* WCoIr (Imma): PBEsol DOS near E_F (about ±0.2 eV) 1.259 states/eV per atom, DOS spin polarization near E_F -31.98 %, maximum spin magnetic moment on a single atom 0.847 Bohr magnetons
* CuAg2Sn (Fm-3m): MS2 DOS near E_F (about ±0.2 eV) 0.214 states/eV per atom, avg. Fermi velocity v_F 12.27 10⁵ m/s
* KErH2 (P-3m1): PBE DOS near E_F (about ±0.2 eV) 3.260 states/eV per atom, avg. Fermi velocity v_F 0.518 10⁵ m/s, DOS spin polarization near E_F -80.86 %, maximum spin magnetic moment on a single atom 2.383 Bohr magnetons
* SrGa2 (P6/mmm): r2SCAN DOS near E_F (about ±0.2 eV) 0.385 states/eV per atom, avg. Fermi velocity v_F 6.079 10⁵ m/s
* AgS (C2/c), -1.6% biaxial strain parallel to (001): LDA DOS near E_F (about ±0.2 eV) 0.393 states/eV per atom, avg. Fermi velocity v_F 5.777 10⁵ m/s, ΔE vs. the undeformed cell 1.938 meV atom⁻¹, average of the two in-plane principal stresses (tension taken as positive) -0.989 GPa
* Mn2NiHgAl4 (Pmmm): PBEsol DOS near E_F (about ±0.2 eV) 0.491 states/eV per atom, DOS spin polarization near E_F -8.84 %, maximum spin magnetic moment on a single atom 2.440 Bohr magnetons
* LiLaRu2O6 (P4/mmm): PBEsol DOS near E_F (about ±0.2 eV) 0.684 states/eV per atom
* VNbCSi (R3m), -1.5% biaxial strain parallel to (0001): r2SCAN DOS near E_F (about ±0.2 eV) 0.906 states/eV per atom, avg. Fermi velocity v_F 3.401 10⁵ m/s
* SbVS4 (P3m1), -3% (0001) biaxial strain, out-of-plane dimension fixed: vdW-DF-cx DOS near E_F (about ±0.2 eV) 0.446 states/eV per atom, DOS spin polarization near E_F 19.54 %, maximum spin magnetic moment on a single atom 1.024 Bohr magnetons
* TiNbRu2 (P4/mmm), uniaxial [110] strain of -2.25%, laterally clamped: PBEsol DOS near E_F (about ±0.2 eV) 0.749 states/eV per atom, avg. Fermi velocity v_F 3.694 10⁵ m/s, ΔE vs. the undeformed cell 9.766 meV atom⁻¹, uniaxial stress σ (positive in tension) -8.664 GPa
* Pd: WC DOS near E_F (about ±0.2 eV) 2.128 states/eV per atom, avg. Fermi velocity v_F 2.973 10⁵ m/s
* BaAu5 (P6/mmm), uniaxial [1-100] strain of +4.5%, laterally clamped: PBEsol (remark: doubtful: the k-mesh, or the interpolation on it, may be too coarse) DOS near E_F (about ±0.2 eV) 0.446 states/eV per atom
* Pd2Ni2GeSi3 (Pm), +1.5% biaxial strain parallel to (001): WC DOS near E_F (about ±0.2 eV) 0.293 states/eV per atom, ΔE vs. the undeformed cell 3.737 meV atom⁻¹, average of the two in-plane principal stresses (tension taken as positive) 2.865 GPa
* NbWN2Cl2 (Cm), +2.4% biaxial strain parallel to (100): vdW-DF-C09 DOS near E_F (about ±0.2 eV) 0.285 states/eV per atom, ΔE vs. the undeformed cell 19.62 meV atom⁻¹, average of the two in-plane principal stresses (tension taken as positive) 8.432 GPa
* InAlAs2 (P-3m1), keeping the GaAlAs2 lattice: r2SCAN DOS near E_F (about ±0.2 eV) 0.235 states/eV per atom, avg. Fermi velocity v_F 6.582 10⁵ m/s
* Au: PBEsol DOS near E_F (about ±0.2 eV) 0.284 states/eV per atom, avg. Fermi velocity v_F 13.35 10⁵ m/s, Hill shear modulus 23.78 GPa, isotropic Young's modulus in the Voigt–Reuss–Hill (VRH) scheme 68.26 GPa, elastic stiffness constant C11 193.7 GPa, elastic stiffness constant C12 167.3 GPa [experiment: shear modulus = 28 GPa (fcc, 293 K), Young's modulus = 80 GPa, C11 = 192.5 GPa (single crystal, 300 K), C12 = 157 GPa (fcc)]